Simulation summary

Calculations on AlB2-type ScB2 in P6/mmm with LDA yield a density of states within about 0.2 eV of the Fermi energy of 0.305 states/eV per atom and a mean magnitude of the group velocity on the Fermi surface of 6.040 10⁵ m/s.

Calculations on Li2PtGa in #216 with PBEsol yield a density of states within about 0.2 eV of the Fermi energy of 0.335 states/eV per atom, a mean magnitude of the group velocity on the Fermi surface of 8.752 10⁵ m/s, a G_VRH of 36.56 GPa, an isotropic Young's modulus in the Voigt–Reuss–Hill (VRH) scheme of 96.94 GPa, a C11 of 111.9 GPa and a C12 of 83.13 GPa.

With r2SCAN, we obtain for CsCl-type IrAl (remark: doubtful) a density of states within about 0.2 eV of the Fermi energy of 0.239 states/eV per atom.

With PBE, we obtain for Ti2NbCN2 in I4mm a density of states within about 0.2 eV of the Fermi energy of 0.317 states/eV per atom.

With PBEsol, we obtain for Mo2CGe in #187 a density of states within about 0.2 eV of the Fermi energy of 0.411 states/eV per atom, a mean magnitude of the group velocity on the Fermi surface of 4.417 10⁵ m/s, a G_VRH of 152.1 GPa, an isotropic Young's modulus in the Voigt–Reuss–Hill (VRH) scheme of 382.6 GPa, a C11 of 408.3 GPa and a C12 of 169.8 GPa.

Calculations on beryllium in #194 with PBEsol yield a density of states within about 0.2 eV of the Fermi energy of 0.059 states/eV per atom, a G_VRH of 159.1 GPa, an isotropic Young's modulus in the Voigt–Reuss–Hill (VRH) scheme of 334.7 GPa, a C11 of 318.7 GPa, a C12 of 31.24 GPa and a C13 of 10.29 GPa. Experimentally, it has a shear modulus of 144.8 GPa, a Young's modulus of 303 GPa (298 K), a C11 of 292.3 GPa (hcp, single crystal), a C12 of 26.7 GPa (hcp, single crystal) and a C13 of 14 GPa (single crystal, 300 K).

Calculations on InZnSb in #129 (in the NaZnSb lattice) with PBEsol yield a density of states within about 0.2 eV of the Fermi energy of 0.374 states/eV per atom, a Drude plasma energy ħω_p averaged over directions of 6.023 eV, an in-plane Drude plasma frequency of 6.217 eV, a ħω_p,c of 5.615 eV, a (ρλ)_avg over directions of 13.32 10⁻¹⁶ Ω m² and a resistivity–mean free path product in the basal plane of 12.55 10⁻¹⁶ Ω m².

Calculations on LiAg2Al in #225 with PBEsol yield a density of states within about 0.2 eV of the Fermi energy of 0.269 states/eV per atom, a mean magnitude of the group velocity on the Fermi surface of 12.14 10⁵ m/s, a G_VRH of 37.65 GPa, an isotropic Young's modulus in the Voigt–Reuss–Hill (VRH) scheme of 98.69 GPa, a C11 of 109.4 GPa and a C12 of 75.47 GPa.

Calculations on SbGa3P4 in #121 with PBE+D3(BJ) yield a density of states within about 0.2 eV of the Fermi energy of 0.274 states/eV per atom.

With r2SCAN, we obtain for NaCl-type scandium monosulfide a density of states within about 0.2 eV of the Fermi energy of 0.516 states/eV per atom, a mean magnitude of the group velocity on the Fermi surface of 7.480 10⁵ m/s, a Drude plasma energy ħω_p averaged over directions of 6.685 eV and a (ρλ)_avg over directions of 8.672 10⁻¹⁶ Ω m².

With LDA+SOC, we obtain for AuCu2In in #164 (remark: doubtful) a density of states within about 0.2 eV of the Fermi energy of 0.371 states/eV per atom and a mean magnitude of the group velocity on the Fermi surface of 7.223 10⁵ m/s.

With r2SCAN, we obtain for K in Im-3m (at 1 GPa) a density of states within about 0.2 eV of the Fermi energy of 0.651 states/eV per atom, a mean magnitude of the group velocity on the Fermi surface of 9.058 10⁵ m/s, a Drude plasma energy ħω_p averaged over directions of 4.547 eV and a (ρλ)_avg over directions of 20.22 10⁻¹⁶ Ω m². Experimentally, K (bcc, Im-3m) at ambient pressure has a plasma energy of 3.72 eV (optical).